As measured, TiNiO3 (R-3) has a saturation moment per atom of 0.446 μB (in a saturating field, 1.5 K, pulsed-field magnetisation). With PBEsol+U, we obtain for ilmenite TiNiO₃ a total magnetic moment per atom of 0.4 μ_B/atom.